{"compound": "Zn2InPN4", "space_group": "I-4", "method": "RS-DDH", "calculated energy band gap [eV]": 2.86}
{"compound": "wurtzite InN", "system": "under +1.12% shear between [1-100] and [11-20]", "method": "DFT-HSE06", "calculated energy band gap [eV]": 0.71, "experimental value": "unstrained InN (P63mc): band gap = 0.7 eV (photoluminescence)"}
{"compound": "HfW3C2N2", "space_group": "C2/m", "method": "HISS", "calculated energy band gap [eV]": 0.00}
{"compound": "C10H16N2Se2", "space_group": "P-1", "system": "at p = 1 GPa", "method": "r2SCAN+D4", "calculated energy band gap [eV]": 2.77}
{"compound": "CdBr2", "space_group": "I-42d", "method": "SCAN", "calculated energy band gap [eV]": 3.08, "experimental value": "CdBr2 (R-3m): band gap = 4.5 eV"}
{"compound": "ZrPt2Se3Te3", "space_group": "P31m", "system": "at the lattice parameters of TiPt2Se3Te3", "method": "HSE06+D3(BJ)", "remark": "doubtful", "calculated energy band gap [eV]": 0.35}
{"compound": "BeZn3Se2Te2", "space_group": "Pmm2", "method": "revM11", "calculated energy band gap [eV]": 6.89}
{"compound": "Mo2AuSe4", "space_group": "Fd-3m", "method": "DFT-HSE06", "remark": "not the ground state", "calculated energy band gap [eV]": 0.00}
{"compound": "ZnMn2TiO6", "space_group": "R3", "system": "biaxially strained by +1.5% in the (0001) plane, cell otherwise fixed", "method": "DFT-r2SCAN", "calculated energy band gap [eV]": 1.14}
{"compound": "GdNdO2", "space_group": "R-3m", "method": "DFT-HSE06", "calculated energy band gap [eV]": 0.00}
{"compound": "Rb2K2AuBr2Cl", "space_group": "P2/m", "system": "biaxially strained by +3.6% in the (001) plane, cell otherwise fixed", "method": "DFT-HSE06", "calculated energy band gap [eV]": 3.73}
{"compound": "Nb3B4", "space_group": "Immm", "method": "DFT-HSE06", "calculated energy band gap [eV]": 0.00, "experimental value": "band gap = 0 eV (metallic, no gap)"}
{"compound": "AgBC4N4", "space_group": "P-43m", "system": "+1.6% (001) biaxial strain", "method": "DFT-HSE06", "calculated energy band gap [eV]": 6.01}
{"compound": "ScAuSe2", "space_group": "R-3m", "method": "DFT-HSE06", "calculated energy band gap [eV]": 1.34}
{"compound": "PdTe2Br6", "space_group": "P-1", "system": "at 6 GPa", "method": "r2SCANh", "calculated energy band gap [eV]": 1.03}
{"compound": "Rb2CuNiCl6", "space_group": "P-3m1", "system": "+2% biaxial strain in the (0001) plane", "method": "DFT-r2SCAN", "calculated energy band gap [eV]": 0.00}
{"compound": "CdMoN2", "space_group": "P63mc", "system": "-1.5% uniaxial strain along [0001], other dimensions held", "method": "DFT-HSE06", "calculated energy band gap [eV]": 0.00}
{"compound": "AgCNS", "space_group": "C2/c", "system": "+6.75% shear strain between [100] and [010]", "method": "CAM-B3LYP", "calculated energy band gap [eV]": 6.50, "experimental value": "AgCNS (C2/c): band gap = 3.4 eV (powder, nanostructure, diffuse reflectance)"}
{"compound": "K2Ti4O9", "space_group": "C2/m", "system": "at p = 12 GPa", "method": "r2SCAN+D3(BJ)", "calculated energy band gap [eV]": 3.65, "experimental value": "K2Ti4O9 (C2/m) at ambient pressure: band gap = 3.54 eV (optical absorption edge)"}
{"compound": "Ba2N6BrF", "space_group": "Pm", "method": "DFT-r2SCAN", "calculated energy band gap [eV]": 4.34}
{"compound": "FeCo3Pd", "space_group": "P-1", "system": "P-1 ordered phase, 75% dissimilar pairs", "method": "HSE12", "calculated energy band gap [eV]": 0.00}
{"compound": "Li2SrCrO4", "space_group": "I-42m", "method": "DFT-HSE06", "calculated energy band gap [eV]": 3.77}
{"compound": "CaAlBr6", "space_group": "Fm-3m", "method": "DFT-PBEsol", "calculated energy band gap [eV]": 0.00}
{"compound": "LuScCu2O2Se2", "space_group": "P4mm", "system": "at p = 5 GPa", "method": "mBJ", "calculated energy band gap [eV]": 1.85}
{"compound": "ZrNbSe4", "space_group": "P2/m", "system": "uniaxially strained by +1.5% along [001]", "method": "GFN1-xTB (tight binding)", "remark": "doubtful: it relaxed to a cell whose proportions differ from the given one's by over 8%", "calculated energy band gap [eV]": 0.00}
{"compound": "Sc2BiSbSe6", "space_group": "Cm", "method": "HSE06+D3(BJ)", "calculated energy band gap [eV]": 1.34}
{"compound": "Ga4TeSe3", "space_group": "P6_3mc", "method": "HSE06@PBE", "calculated energy band gap [eV]": 1.09}
{"compound": "SrCaNb2O6", "space_group": "Pmn21", "system": "+1.5% uniaxial strain along [010]", "method": "DFT-r2SCAN", "calculated energy band gap [eV]": 0.00}
{"compound": "Co3PtPd3Al", "space_group": "C2/c", "method": "DFT-HSE06", "calculated energy band gap [eV]": 0.00}
{"compound": "K2Au2TiSe4", "space_group": "C222", "method": "DFT-HSE06", "calculated energy band gap [eV]": 1.58}
{"compound": "MgCdAgInS4", "space_group": "Cm", "system": "under +3.6% shear between [001] and [010]", "method": "HSEsol", "calculated energy band gap [eV]": 1.42}
{"compound": "In5AlP6", "space_group": "Pm", "system": "at the lattice parameters of In5AlAs6", "method": "r2SCANh", "calculated energy band gap [eV]": 1.22}